Simulation summary

| crystal | space group | case | lab value | functional | remark | result |
|---|---|---|---|---|---|---|
| lacunar spinel Mo$_4$AlS$_8$ | F$\bar{4}$3m | ε$_{biax}$ = +1.5% in the (001) plane | - | GGA-PBEsol | doubtful: the average over energy may be far from the value at the Fermi level itself, and can even change the other way | electronic density of states near the Fermi level (within about 0.4 eV) 0.368 states/eV per atom; DOS spin polarization near E$_F$ -13.26 % |
| InAl$_5$N$_5$Sb | P3m1 | - | - | LDA | - | electronic density of states near the Fermi level (within about 0.4 eV) 0.129 states/eV per atom |
| sodium neodymium manganese phosphide Na$_2$NdMnP$_2$ | C2/c | - | - | GGA-PBE | - | cell volume per atom 23.6 Å3/atom |
| barium calcium zirconium oxide BaCaZr$_2$O$_6$ | P4/mmm | - | - | GGA-PBE | - | average electron effective mass 0.51 m0 |
| tin tungsten oxide SnWO$_5$ | Cc | - | - | r²SCAN | - | cell volume per atom 12.0 Å3/atom |
| Au-Cu-Ni-Sn compound AuCuNiSn | Pmn2$_1$ | uniaxial strain ε = -0.5% along [001] | - | PET-OMat-S (machine-learned potential) | - | cell volume per atom 15.4 Å3/atom |
| ZrPtS4 | - | sheet | - | SCAN | - | IP 6.21 eV |
| 4H-SiC | P63mc | +1.5% biaxial strain in the (0001) plane, other dimensions held | - | Tersoff (force field) | - | E(ε) − E(0) 8.468 meV per atom; avg. in-plane stress (+ = tension) 8.681 GPa |
| SnGeBi$_4$Te$_8$ | - | two-dimensional structure, uniaxial Δa/a$_0$ = -1%, with a the shortest lattice vector | - | GGA-PBEsol | - | E$_{vac}$ − E$_{CBM}$ 4.28 eV |
| TaPtS4 | P2/m | at 0.5 GPa | - | PBE+D3(BJ) | - | cell volume per atom 18.9 Å3/atom |
| indium gallium aluminum nitride InGa$_3$Al$_2$N$_6$ | Cm | - | - | mBJ | - | average electron effective mass 0.27 m0 |
| scandium copper telluride ScCuTe$_2$ | P3m1 | - | - | GGA-PBE | - | cell volume per atom 26.4 Å3/atom |
| tantalum tungsten carbide Ta$_3$W$_2$C$_5$ | C2/m | ε$_{biax}$ = -4.5% in the (001) plane | - | PET-OMat-S (machine-learned potential) | - | cell volume per atom 10.4 Å3/atom |
| tin silicide SnSi$_3$ | P$\bar{4}$m2 | - | - | HSE06@PBE | - | calculated bandgap energy 0.75 eV |
| niobium chromium nitride NbCrN | P4/nmm | - | - | LAK | - | electronic density of states near the Fermi level (within about 0.2 eV) 0.371 states/eV per atom |
| γ-CuBr | - | - | volume = 23.03 Å³/atom (diffraction) | r2SCAN+D3(BJ) | - | cell volume per atom 22.3 Å3/atom |
| θ-Ga$_2$Cu | - | - | - | rSCAN | - | electronic density of states near the Fermi level (within about 0.2 eV) 0.311 states/eV per atom; ⟨v$_F$⟩ 11.37 10⁵ m/s |
| CaLa2TiO6 | P21/c | +0.75% uniaxial strain along [010] | - | GGA-PBEsol | - | E(ε) − E(0) 0.296 meV per atom; uniaxial stress (+ tensile, − compressive) 1.096 GPa |
| tantalum niobium phosphide TaNbP$_4$ | Cm | uniaxial strain ε = +0.75% along [100] | - | PET-OMat-S (machine-learned potential) | - | cell volume per atom 16.3 Å3/atom |
| Heusler MgNi$_2$In | - | - | a = 6.167 Å (Cu2MnAl type) | GGA-PBE | - | a 6.188 Å; density ρ 7.190 g/cc; ⟨d$_{NN}$⟩ 2.680 Å; shortest In–X distance (X in the first shell) 2.680 Å; distance from indium to the furthest atom in its first coordination sphere 2.680 Å |
| CsCl-type RuSi | Pm$\bar{3}$m | - | - | LAK | without LO-TO splitting | highest-frequency Γ mode without LO–TO splitting 240 cm⁻¹ |
| Fe-Pd compound Fe$_3$Pd$_2$ | I4/mmm | - | - | PET-OMat-S (machine-learned potential) | without LO-TO splitting | highest-frequency Γ mode without LO–TO splitting 271 cm⁻¹ |
| strontium manganese tin oxide SrMn$_3$Sn$_4$O$_{12}$ | Im$\bar{3}$ | - | - | PBE+U | - | cell volume per atom 12.5 Å3/atom |
| chromium hafnium silicide Cr$_2$HfSi$_2$ | Pbcm | - | - | GGA-PBE | - | ΔE$_f$ -0.45 eV/atom |